DFT results

monoclinic AlTeS (space group P2₁/c), +3% shear strain between [010] and [001] by PBEsol (remark: doubtful) => density of states within about 0.4 eV of the Fermi energy 0.212 states/eV per atom
Pt5SSe8Te (space group P3m1), +1% biaxial strain in the (0001) plane by HSE06+D3(BJ) => density of states within about 0.4 eV of the Fermi energy 0.235 states/eV per atom
trigonal Nb₃TiSi₂Sn₂ (space group P3̄m1), P-3m1 order with 20% unlike pairs by OFR2 => density of states within about 0.4 eV of the Fermi energy 0.538 states/eV per atom
orthorhombic ordered Ag₂In₀.₅Ga₀.₅ (space group Cmcm), -1.5% biaxial strain in the (100) plane by r2SCAN+SOC => density of states within about 0.4 eV of the Fermi energy 0.217 states/eV per atom
HfMn2Zn3 (space group P4/mmm) by AM05 => density of states within about 0.4 eV of the Fermi energy 0.668 states/eV per atom, largest local magnetic moment (spin contribution) 3.190 μ_B
Sn2P3O10 (space group Cm) by TASK => density of states within about 0.4 eV of the Fermi energy 0.229 states/eV per atom
trigonal NbZrCAs (space group P3̄m1), +2.4% biaxial strain in the (10-10) plane, other dimensions held by PBEsol => density of states within about 0.4 eV of the Fermi energy 0.402 states/eV per atom, energy relative to the unstrained structure 22.16 meV/atom, mean in-plane stress σ_∥ (positive = tensile) 9.570 GPa
trigonal WHfSi₂C₄ (space group P3m1), P3m1 order with 20% unlike pairs by MS-PBEl => density of states within about 0.4 eV of the Fermi energy 0.347 states/eV per atom
hexagonal FeO (space group P6₃/mmc), spins parallel by LDA+U => density of states within about 0.4 eV of the Fermi energy 0.523 states/eV per atom, spin polarisation near the Fermi level -96.71 %, largest local magnetic moment (spin contribution) 3.789 μ_B; vs lab value: FeO (Fm-3m): ordered moment 4.03 μB (for Fe, for the composition Fe₀.₉₉O, at 8 K, by neutron diffraction, on a powder)
orthorhombic Ni₃Fe₈Mn (space group Pmmm) by PBEsol => density of states within about 0.4 eV of the Fermi energy 1.106 states/eV per atom, spin polarisation near the Fermi level -31.80 %, largest local magnetic moment (spin contribution) 2.922 μ_B
trigonal InZn₆SrBa (space group P3̄m1), P-3m1 order with 0% unlike pairs by PBEsol => density of states within about 0.4 eV of the Fermi energy 0.471 states/eV per atom, ΔE relative to the P3m1 configuration -4.498 meV/atom
tetragonal InMgPd₈Pt₂Ge₂ (space group I4/mmm), +3.6% biaxial strain in the (001) plane by MS-B86bl => density of states within about 0.4 eV of the Fermi energy 0.625 states/eV per atom
trigonal Al₂Ti₆Ni₃Ir (space group P3m1) by r2SCAN => density of states within about 0.4 eV of the Fermi energy 0.791 states/eV per atom, spin polarisation near the Fermi level 13.33 %, largest local magnetic moment (spin contribution) 0.679 μ_B
trigonal SnSi₅C₃Ge₃ (space group P3m1) by rSCAN (remark: doubtful) => density of states within about 0.4 eV of the Fermi energy 0.217 states/eV per atom
tetragonal Ag₂Pt₉Cr (space group P4/mmm), no spin by LDA (VWN) => density of states within about 0.4 eV of the Fermi energy 1.150 states/eV per atom
cubic In₈IrCu₃ (space group Pm3̄m) by LDA (remark: doubtful) => density of states within about 0.4 eV of the Fermi energy 0.401 states/eV per atom